First-principles data

compound; space group; case; method; remark; result; experimental value
TaNb9; P4/mmm; +2% biaxial strain in the (001) plane; LAK; doubtful: the k-mesh, or the interpolation on it, may be too coarse; DOS within ~0.2 eV of E_F 1.497 states/eV per atom; -
Nb2TaSiGe5; C2; +2.4% biaxial strain in the (001) plane; PET-OMat-S (machine-learned potential); -; "energy relative to the unstrained structure 14.26 meV/atom; ⟨σ_∥⟩ (tension positive) 5.672 GPa"; -
KIrS2; P-3m1; -; HISS; -; bulk modulus 83 GPa; -
Co4CuAl3; P4mm; -; MS1; -; computed energy gap 0.00 eV; -
NbTe3; P21/m; -; LDA; -; DOS within ~0.4 eV of E_F 0.536 states/eV per atom; -
BaCaScNbO6; R3; -; r²SCAN; -; "mass per unit volume 5.114 g/cm³; average nearest-neighbor distance 2.114 Å; lattice parameter a 5.700 Å; c 14.24 Å; average distance from the Ca site to its 12 nearest neighbors 2.887 Å"; -
BF2; Fm-3m; -; LDA; -; "DOS within ~0.2 eV of E_F 0.728 states/eV per atom; mean carrier speed at the Fermi energy 2.006 10⁵ m/s"; -
K2SrTa2O7; I4/mmm; -; GGA-PBEsol; -; mean atomic volume 14.3 Å^3/atom; volume = 14.42 Å³/atom (diffraction)
Fe6GaGe; P-6m2; -3% biaxial strain in the (0001) plane; r²SCAN; -; mean atomic volume 11.7 Å^3/atom; -
BaTiPb2O6; F-43m; -; GGA-PBEsol; -; E_form -2.08 eV atom⁻¹; -
WAs2; C2/m; +1.2% biaxial strain in the (100) plane; GGA-PBEsol; -; "reflectivity R(λ = 589 nm) 48.00 %; RI at 589 nm 4.340; extinction coefficient k at 589 nm 2.207; RI at 193 nm 1.789; extinction coefficient k at 193 nm 3.058"; -
Ba4CuPdSi6; Fmm2; -; SevenNet-0 (machine-learned potential); without LO-TO splitting; highest Γ-point phonon frequency 321 cm-1; -
Nb4Ge3; I4/mmm; -; GGA-PBEsol; -; DOS within ~0.2 eV of E_F 0.583 states/eV per atom; -
Cd5Zn2Se7; R3m; -; optPBE-vdW; -; effective mass of electrons 0.06 m₀; -
Ti2CrMo; P4/mmm; on the lattice of V2CrMo; r2SCAN+rVV10; -; "DOS within ~0.2 eV of E_F 0.922 states/eV per atom; mean carrier speed at the Fermi energy 4.277 10⁵ m/s; spin polarisation of the electronic states near the Fermi level -23.15 %; largest local magnetic moment (spin contribution) 2.205 μB"; -
Ag2ZnSnS2Te2; Ama2; -; MACE-MPA-0 (machine-learned potential); -; "aggregate shear-wave velocity V_S 1.208 km s⁻¹; Debye characteristic temperature from elastic data 133.7 K"; -
Hf3TiO8; R-3m; at 16 GPa; r²SCAN; -; mean atomic volume 9.8 Å^3/atom; -
YGaI2Cl2; P-1; -; DD-r2SCANH; -; computed energy gap 3.39 eV; -
MgCd3Zr4Bi4; Amm2; -; r2SCAN-L; -; mean atomic volume 25.3 Å^3/atom; -
černýite (Cu2CdSnS4); -; -1% uniaxial strain along [110]; SCAN0; -; computed minimum direct band gap 2.053 eV; unstrained Cu2CdSnS4 (stannite, I-42m): band gap = 1.29 eV (direct)
K2LiAgPbO4; Cm; on the lattice of K2NaLiPbO4; r²SCAN; doubtful; directionally averaged hole effective mass (harmonic mean) 5.316 m₀; -
SiSe2; P-3m1; +2.25% biaxial strain in the (0001) plane, other dimensions held; r2SCAN+D3(BJ); -; effective mass of electrons 0.33 m₀; -
Hf5TaAlC3; P3m1; -; r2SCAN-L; doubtful: it includes the strain energy of another functional's geometry; E_form -0.55 eV atom⁻¹; -
Be2Sn2P3As; C2; -; DD-PBE0; -; computed energy gap 1.32 eV; -
Cu5Ge; R32; -; HSE06; -; mean atomic volume 12.4 Å^3/atom; -
Fe2Pd3Ni3; Pm; +0.75% biaxial strain in the (001) plane; GGA-PBEsol; -; "d_max from Fe to its first coordination shell 2.691 Å; ε_zz (z normal to the (001) plane) -0.529 %"; -
V2NiAl2B2; Cmmm; -3% biaxial strain in the (001) plane; r²SCAN; -; "d_max from V to its first coordination shell 2.241 Å; ε_zz (z normal to the (001) plane) 2.400 %"; -
La3ScPt4; P4/mmm; on the lattice of Ca3ScPt4; r²SCAN; -; bulk modulus 161 GPa; -
ZrTaNb; P3m1; -1.2% biaxial strain in the (0001) plane; r²SCAN; -; mean atomic volume 19.3 Å^3/atom; -
Fe2O; P-3m1; -; LDA+U; -; "DOS within ~0.2 eV of E_F 0.557 states/eV per atom; mean carrier speed at the Fermi energy 2.827 10⁵ m/s; spin polarisation of the electronic states near the Fermi level -76.78 %; largest local magnetic moment (spin contribution) 3.425 μB"; -
ZrSnSi6C4Ge4; Amm2; -; OFR2; -; DOS within ~0.4 eV of E_F 0.261 states/eV per atom; -
SrPtPb; P63/mmc; -; HSE06; doubtful: it includes the strain energy of another functional's geometry; energy per atom referenced to the P213 structure -3.48 meV/atom; -